Calculated properties

When 4H-SiC (space group P63mc) ((0001)-plane biaxial strain: -1.6%) is calculated with DFT-PBE, the volume per atom is 10 Å^3/atom. In the lab, unstrained SiC (R3m) shows a volume of 10.34 Å³/atom (diffraction).

We ran PET-OMat-S (machine-learned potential) on GaScO3 (space group C2/m) ((010)-plane biaxial strain: -2.4%) and found that its volume per atom is 12 Å^3/atom.

When GeSi9 (space group I-4) ((001)-plane biaxial strain: -1.6%) is calculated with Tersoff (force field), the volume per atom is 20 Å^3/atom.

When open-framework Si (Si24) (space group Cmcm) is calculated with PET-OMat-S (machine-learned potential), the volume per atom is 22 Å^3/atom. Measurements on Si (Fd-3m) find a volume of 20.02 Å³/atom (298 K, diffraction).

We ran DFT-PBE on Pb4Zn4CoY2 (space group Pmm2) and found that its volume per atom is 22 Å^3/atom.

We ran DFT-PBEsol on PtCrTe4 (space group P-3m1) and found that its volume per atom is 25 Å^3/atom.

When InAg7O4 (space group C2/m) is calculated with PET-MAD-S 1.6 (machine-learned potential) (remark: doubtful: it relaxed to a cell whose proportions differ from the given one's by over 8%), the volume per atom is 18 Å^3/atom.

We ran DFT-PBE on SnAuNi2 (space group P4/mmm) ((001)-plane biaxial strain: +3.6%) and found that its volume per atom is 15 Å^3/atom.